DFT results

DFT-PBEsol gives CHfNZr [R3m, no. 160] a unit cell dimension a of 3.241 Å, a c-axis lattice parameter of 15.89 Å, a mass per unit volume of 10.20 g/cm3, a ⟨d_NN⟩ of 2.281 Å, a minimum first-shell coordination distance d_min of Zr of 2.299 Å and a longest Zr bond length in the first coordination shell of 2.318 Å.
DFT (r2SCAN) gives MoRu [P-6m2, no. 187] (at a pressure of 7.5 GPa) a unit cell dimension a of 2.730 Å, a c-axis lattice parameter of 4.393 Å, a mass per unit volume of 11.54 g/cm3, a ⟨d_NN⟩ of 2.703 Å, a minimum first-shell coordination distance d_min of Ru of 2.703 Å and a longest Ru bond length in the first coordination shell of 2.730 Å.
rev-vdW-DF2 gives GaBNAs [P3m1] a unit cell dimension a of 2.655 Å, a c-axis lattice parameter of 9.322 Å, a mass per unit volume of 4.946 g/cm3, a ⟨d_NN⟩ of 2.094 Å, a minimum first-shell coordination distance d_min of Ga of 2.655 Å and a longest Ga bond length in the first coordination shell of 2.906 Å.
PBE+D3(BJ) predicts that BiSb3Te6 [R3m, no. 160] (-1.5% (0001) biaxial strain) has a unit cell dimension a of 4.239 Å, a c-axis lattice parameter of 60.71 Å, a mass per unit volume of 7.066 g/cm3, a ⟨d_NN⟩ of 3.035 Å, a minimum first-shell coordination distance d_min of Bi of 3.048 Å and a longest Bi bond length in the first coordination shell of 3.220 Å.
r²SCAN+D3(BJ) gives Cl3OSb [P4_2/mnm, no. 136] (at a pressure of 1.5 GPa) a unit cell dimension a of 10.60 Å, a c-axis lattice parameter of 3.776 Å, a mass per unit volume of 3.824 g/cm3, a ⟨d_NN⟩ of 2.199 Å and an average of the 2 shortest interatomic distances from the Sb site of 1.918 Å.
DFT-PBE predicts that HfO6Pb2Ti [Pmm2, no. 25] has a unit cell dimension a of 4.054 Å, a b of 8.012 Å, a c-axis lattice parameter of 4.288 Å, a mass per unit volume of 8.786 g/cm3 and a ⟨d_NN⟩ of 2.054 Å.
DFT-PBE predicts that Al2BaHfO6 [R32, no. 155] (at a pressure of 12 GPa) has a unit cell dimension a of 5.292 Å, a c-axis lattice parameter of 12.93 Å, a mass per unit volume of 7.398 g/cm3, a ⟨d_NN⟩ of 1.975 Å, a minimum first-shell coordination distance d_min of Ba of 2.475 Å and a longest Ba bond length in the first coordination shell of 2.817 Å.
DFT (r2SCAN) gives CMoN2Ta2 [Amm2, no. 38] a unit cell dimension a of 2.891 Å, a b of 9.144 Å, a c-axis lattice parameter of 5.170 Å, a mass per unit volume of 12.10 g/cm3, a ⟨d_NN⟩ of 2.064 Å and a minimum first-shell coordination distance d_min of Ta of 2.170 Å.
When CLi (Immm) is measured, a = 3.656, b = 4.834, c = 5.442 Å (single crystal, powder X-ray diffraction, on the paper's own axes). When unstrained CLi (orthorhombic, Immm) is measured, the density is 1.3 g/cm³. DFT-PBE predicts that CLi [Immm, no. 71] (-0.75% (100) biaxial strain) has a unit cell dimension a of 3.635 Å, a b of 4.793 Å, a c-axis lattice parameter of 5.326 Å, a mass per unit volume of 1.357 g/cm3, a ⟨d_NN⟩ of 1.718 Å and a minimum first-shell coordination distance d_min of Li of 2.178 Å.
DFT-PBEsol predicts that MoSi8W3 [Immm, no. 71] has a unit cell dimension a of 4.527 Å, a b of 7.820 Å, a c-axis lattice parameter of 9.055 Å, a mass per unit volume of 9.035 g/cm3 and a ⟨d_NN⟩ of 2.593 Å.
In the lab, unstrained Ge2Sb2Te5 (trigonal, P-3m1) shows a density of 6.35 g/cm³ (single crystal, X-ray density). DFT-PBE gives Ge2Sb2Te5 [Cm, no. 8] (-1% (001) biaxial strain) a unit cell dimension a of 13.53 Å, a b of 6.057 Å, a c-axis lattice parameter of 9.599 Å, a mass per unit volume of 5.984 g/cm3, a ⟨d_NN⟩ of 2.853 Å and a minimum first-shell coordination distance d_min of Sb of 2.886 Å.
DFT-PBEsol gives HfZrAl3C4 [P-6m2] a unit cell dimension a of 3.326 Å, a c-axis lattice parameter of 22.04 Å, a mass per unit volume of 6.269 g/cm3 and a ⟨d_NN⟩ of 2.096 Å.